First-principles data

Task: estimate the PET-OMat-S (machine-learned potential) result for GaB4P5 (R3m, rhombohedral).
Answer: C44 96.13 GPa, Hill-averaged Poisson ratio 0.178, HV (empirical estimate) 15.66 GPa, vL (polycrystal) 8.883 km/s, vt (polycrystal) 5.560 km/s and ΘD (elastic) 770.4 K

Q: What does r2SCAN give for TiOsIn2 (F-43m)?
A: The V/N is 17.6 Å³/atom.

Q: What does HSE06 give for In2B2AsSb3 (P-4m2)?
A: The V/N is 24.1 Å³/atom.

Task: estimate the PBEsol result for MgGeF6 (Fm-3m).
Answer: E_f -2.89 eV per atom

Q: What does HSE06 give for Na2Li2SnO4 (sodium lithium tin oxide) (C2/m, monoclinic) (remark: doubtful: it includes the strain energy of another functional's geometry)?
A: The E_f is -1.77 eV per atom.

Q: What does PET-OMAD-S (machine-learned potential) give for InGa3P2As2 (P3m1, trigonal) (at 1 gigapascals) (remark: without LO-TO splitting)?
A: The top zone-centre optical mode is 361 cm⁻¹.

Q: What does MACE-MPA-0 (machine-learned potential) give for Ba2SrNa (F-43m)?
A: The V/N is 56.3 Å³/atom.

Q: What does HSE06 give for BaCu2Te2 (I4/mmm)?
A: The theoretical lowest direct band-gap energy E_dir is 0.854 eV.

Task: estimate the r2SCAN result for K2NaIrH6 (potassium sodium iridium hydride) (Fm-3m, cubic) (under biaxial strain of -1.6% in the (110) plane).
Answer: static dielectric constant 7.4

Q: What does r2SCAN give for V2SiMoC4 (P3m1) (remark: without LO-TO splitting)?
A: The top zone-centre optical mode is 740 cm⁻¹.

Q: What does SCAN+rVV10 give for Co2SiGe2 (P-3m1)?
A: The density of states within about 0.2 eV of the Fermi energy is 0.429 states/eV per atom.

Task: estimate the LDA result for ZrTi2PtO (zirconium titanium platinum oxide) (I4/mcm, tetragonal).
Answer: density of states within about 0.2 eV of the Fermi energy 0.779 states/eV per atom

Q: What does r2SCAN give for tungsten monosulfide (I41md, tetragonal)?
A: The frequency of the lowest Γ-point optical mode (negative values denote imaginary frequencies) is 43.21 cm⁻¹.

Q: What does BLYP give for R-diniobium pentoxide (C2/m, monoclinic) (ε_[001] = -3%, uniaxial)?
A: The V/N is 14.5 Å³/atom.
When unstrained Nb2O5 (C2/m) is measured, the volume is 14.64 Å³/atom (diffraction).

Task: estimate the PBEsol result for Ca3Pb6BiSb2 (C2/m).
Answer: average nearest-neighbor distance at the 12-coordinate Pb site 3.434 Å

Q: What does PBE0@PBE give for CdZn2S3 (cadmium zinc sulfide) (P3m1, trigonal) (under biaxial strain of +0.8% in the (11-20) plane)?
A: The theoretical lowest direct band-gap energy E_dir is 3.220 eV.

Q: What does HSE06 give for GaBAs2 (P-4m2)?
A: The theoretical E_gap is 1.20 eV.

Q: What does HSE06 give for KCuS (potassium copper sulfide) (Pnma, orthorhombic)?
A: The bulk modulus is 17 GPa.

Q: What does HSE06 give for Cd2Si2PSbAs2 (C2, monoclinic) (ε_[010] = +1%, uniaxial)?
A: The V/N is 24.8 Å³/atom.

Task: estimate the SG4 result for ZrTaV2Ge2 (zirconium tantalum vanadium germanide) (P4mm, tetragonal).
Answer: E_f -0.62 eV per atom

Task: estimate the PET-OMAD-S (machine-learned potential) result for Ga2B2AsBi3 (C2, monoclinic).
Answer: vt (polycrystal) 2.127 km/s and ΘD (elastic) 246.8 K

Q: What does r2SCAN give for Mg2Pb2SnS5 (magnesium lead tin sulfide) (R3m, rhombohedral) (ε_[0001] = +2.4%, uniaxial)?
A: The V/N is 22.8 Å³/atom.

Task: estimate the HSE06 result for Be2Sn2PAs3 (C2, monoclinic).
Answer: E_f -0.27 eV per atom

Task: estimate the DD-r2SCANH result for AlHBr (C2/m, monoclinic) (constrained to the InHBr lattice).
Answer: theoretical lowest direct band-gap energy E_dir 2.961 eV